First-principles data

Calculations on the (110) facet of niobium phosphide (space group I4_1md, #109) (thickness t = 7.1 Å) with r2SCAN meta-GGA (remark: doubtful: it includes the strain energy of another functional's geometry) yield a surface energy of 2.27 J/m².

With GGA-PBEsol, we obtain for the (010) surface of OsSbSe (space group P21/c) (12.6 Å film) an electron affinity of 4.58 eV.

Calculations on the (100) facet of SnAg3 (space group Pmmn, #59) (thickness t = 4.8 Å) with GGA-PBEsol yield a mean distance to the nearest neighbour of 2.915 Å, a distance between the film's outermost nuclei of 2.538 Å and a shortest distance between two atoms of 2.910 Å.

As measured, Ba2PbO4 (I4/mmm) has a band gap of 1.45 eV (powder, diffuse reflectance). With HSE06@PBE, we obtain for Ruddlesden-Popper Ba2PbO4 (space group I4/mmm) a theoretical band gap of 2.26 eV.